TaTi<sub>3</sub>Si<sub>4</sub> (Pmmm), uniaxially strained by -0.8% along [100] by PET-OMAD-S (machine-learned potential) => average volume per atom 15 Å³ per atom
CuPt-ordered In<sub>0.5</sub>Ga<sub>0.5</sub>As (R3m) by PBEsol => lowest zone-centre optic mode frequency (negative when imaginary) 46.74 1/cm
Zr4SeTe7 (P3m1), on the lattice of Mo4SeTe7 by HSE06 => calculated bandgap energy 0.0 eV
Nb (columbium) by PBEsol => average volume per atom 18 Å³ per atom [measured: volume = 18.07 Å³/atom (diffraction)]
ordered Hf<sub>0.25</sub>Zr<sub>0.75</sub>O<sub>2</sub> (Amm2) by WC => effective mass of electrons 0.82 m₀
cubic perovskite AlBiO<sub>3</sub> (Pm-3m), pressurized to 5 GPa by AM05 (remark: doubtful) => hole effective mass m<sub>h</sub>* harmonically averaged over directions 1.186 m₀
c-boron monophosphide, uniaxially strained by -2% along [110] by CHGNet 0.3.0 (machine-learned potential) (remark: without LO-TO splitting) => highest-frequency Γ mode without LO–TO splitting 558 1/cm [measured: unstrained BP (zinc blende, F-43m): highest zone-centre phonon = 794 cm⁻¹ (300 K, Raman scattering)]
CdCoO<sub>2</sub> (R-3m) by r²SCAN => magnetic moment per atom 0.8 μB per atom
4H-zinc monosulfide, +0.75% equibiaxial strain in (0001) by PBEsol+U => calculated minimum direct band gap 2.274 eV [measured: unstrained ZnS (4H, P63mc): band gap = 3.85 eV]
NbPtSe4 (P2/m, no. 10), keeping the VPtSe4 lattice by LDA => calculated bandgap energy 0.0 eV
Mn<sub>2</sub>PtNi<sub>5</sub> (Pmmm), uniaxially strained by -1% along [100] by PBEsol => lattice parameter along the a axis 3.541 Å, b lattice parameter 3.602 Å, length of lattice vector c 7.156 Å, density 10.89 g/cc, ⟨d<sub>NN</sub>⟩ 2.481 Å, shortest Pt–neighbor distance in the first coordination shell 2.525 Å
LiCaHSnO<sub>4</sub> (P2<sub>1</sub>) by MACE-MPA-0+D3(BJ) (machine-learned potential) => enthalpy of formation -2.1 eV atom⁻¹
TiSeN<sub>2</sub>S (I-4m2) by PBE => electronic density of states near the Fermi level (within about 0.2 eV) 0.680 states/eV per atom
Al<sub>3</sub>P<sub>2</sub>As (P3m1), sheared by +6.75% between the [1-100] and [11-20] axes by PBEsol => total energy per atom referenced to zero strain 14.45 meV/atom, τ<sub>shear</sub> 3.223 GPa
rutile-type tantalum(IV) oxide by HSE06 => calculated bandgap energy 0.0 eV [measured: TaO2 (P42/mnm): band gap = 0.3 eV (film, spectroscopic ellipsometry)]
InB2PAs2 (P3m1), on the lattice of GaB2PAs2 by r²SCAN (remark: doubtful: the gap is so narrow that the bands may be crossed or inverted) => calculated minimum direct band gap 0.465 eV
ZrGeO4 (P4/nbm) by PBEsol => calculated bandgap energy 3.6 eV
CdZnSn2O6 (R3), +1.2% shear strain between [0001] and [11-20] by MACE-MPA-0 (machine-learned potential) => total energy per atom referenced to zero strain 0.101 meV/atom, τ<sub>shear</sub> 0.216 GPa
Na<sub>2</sub>CdSe<sub>2</sub> (Ibam) by PBEsol => average volume per atom 26 Å³ per atom
TiNbC<sub>2</sub> (P4/mmm) by r²SCAN => average volume per atom 11 Å³ per atom
Hf<sub>3</sub>ScTi<sub>4</sub>Si<sub>8</sub> (Pm), +1.6% equibiaxial strain in (001) by PET-OMat-S (machine-learned potential) => total energy per atom referenced to zero strain 7.455 meV/atom, average in-plane normal stress (+ tensile, − compressive) 4.450 GPa
LaNiSi (I4<sub>1</sub>md) by PET-OMat-S (machine-learned potential) => average volume per atom 20 Å³ per atom
ZrSe2, sheet by RPBE => valence band maximum below the vacuum level 5.6 eV
Sn5SbAs6 (Cm) by r²SCAN => calculated bandgap energy 0.0 eV
Sc<sub>2</sub>C (discandium carbide) (P-3m1) by r²SCAN => electronic density of states near the Fermi level (within about 0.2 eV) 0.753 states/eV per atom, mean magnitude of the group velocity on the Fermi surface 2.239 10⁵ m/s
NiMo (P4/mmm) by PBEsol (remark: without LO-TO splitting) => highest-frequency Γ mode without LO–TO splitting 245 1/cm
PdCd3 (Pm-3m), +1.5% uniaxial strain along [001] by PET-OMAD-S (machine-learned potential) => total energy per atom referenced to zero strain 0.406 meV/atom, axial stress under uniaxial loading (tensile positive) 0.591 GPa
PtTe (R-3m), +2% equibiaxial strain in (0001) by LDA => average volume per atom 23 Å³ per atom [measured: unstrained PtTe (R-3m): volume = 22.65 Å³/atom (diffraction)]
TiTaNbN<sub>3</sub> (Imm2) by r²SCAN => electronic density of states near the Fermi level (within about 0.2 eV) 0.383 states/eV per atom
ZnSnO3 (R3c), +3% biaxial strain in the (0001) plane by PBE+D3(BJ) => total energy per atom referenced to zero strain 20.36 meV/atom, average in-plane normal stress (+ tensile, − compressive) 9.190 GPa
TiSn<sub>3</sub>S<sub>4</sub>Se<sub>4</sub> (C2/m) by SevenNet-l3i5 (machine-learned potential) => lowest zone-centre optic mode frequency (negative when imaginary) 39.50 1/cm
Ga<sub>2</sub>AlN<sub>3</sub> (I-4m2) by PBEsol => lowest zone-centre optic mode frequency (negative when imaginary) 173.3 1/cm, mean high-frequency relative permittivity 5.404, polarization-averaged long-wavelength refractive index 2.325, birefringence (n<sub>e</sub> − n<sub>o</sub>) -0.008